| Formula | Space group | Case | Functional | Result | measured |
|---|---|---|---|---|---|
| Tl<sub>2</sub>ClI | Amm2 | - | LDA (VWN) | m<sub>h</sub>* (harmonic average over directions) 0.346 m₀ | - |
| Pt2S2SeTe | P3m1 | - | rVV10 | volume per atom 21.9 A^3/atom | - |
| TiPtS<sub>4</sub> | C2/m | - | DFT-r2SCAN | m<sub>h</sub>* (harmonic average over directions) 0.834 m₀ | - |
| Na3LiBrCl3 | Imm2 | - | DFT-PBE | volumetric mass density 1.868 g/cm^3; nearest-neighbor distance averaged over all atoms 2.553 Å; lattice parameter a 8.664 Å; b lattice parameter 8.750 Å; c-axis length 12.29 Å | - |
| stishovite (silicon(IV) oxide) | - | - | DFT-PBEsol | volumetric mass density 4.227 g/cm^3; nearest-neighbor distance averaged over all atoms 1.768 Å; lattice parameter a 4.194 Å; c-axis length 2.683 Å; average nearest-neighbor distance at the 6-coordinate Si site 1.783 Å | density = 4.29 g/cm³ (stishovite, quenched, zero pressure), a = 4.184, c = 2.668 Å (diffraction) |
| tungsten(IV) selenide | - | freestanding sheet, under an in-plane biaxial strain of -1.2% | DFT-PBE | E<sub>strain</sub> 4.644 meV atom⁻¹; avg. in-plane σ<sub>2D</sub> (tension > 0) -1.785 N/m | - |
| rhombohedral potassium metaniobate | - | - | DFT-PBE | calculated electronic band gap 2.18 eV | - |
| hexagonal ReB2 | P63/mmc | -2% uniaxial strain along [1-100] | DFT-r2SCAN | lowest Γ-point phonon frequency excluding acoustic modes (imaginary reported as negative) 153.1 cm^-1 | - |